In experiments on Cu2CdGeS4 (Pmn21), the band gap is 2.05 eV (orthorhombic wurtzite-like, quoted from earlier experiment). DD-r²SCANH with spin-orbit coupling predicts that orthorhombic Cu2CdGeS4 has a calculated energy gap of 1.68 eV.